Computed values

compound & symmetry & system & theory & remark & result & expt. \\
\hline
ordered Mg$_{2}$Sn$_{0.5}$Si$_{0.5}$O$_{4}$ & P3m1 & ε = +1.5% along [0001], all other strain components zero & revTPSS & - & calculated smallest direct gap 2.845 eV & - \\
HfV$_{3}$Nb$_{2}$N$_{6}$ & P3m1 & - & MACE-MPA-0 (machine-learned potential) & - & bulk modulus 278 GPa & - \\
zincblende SiC & - & +2.4% [001] uniaxial strain & GFN1-xTB (tight binding) & without LO-TO splitting & highest zone-center phonon frequency 679 cm-1 & unstrained SiC (3C (zinc blende), F-43m): highest zone-centre phonon = 797.5 cm⁻¹ (292 K, FTIR reflectance) \\
CdMnS2 & P3m1 & on the lattice of CdMnSe2 & DFT-LDA & - & net magnetic moment 1.25 μB/atom & - \\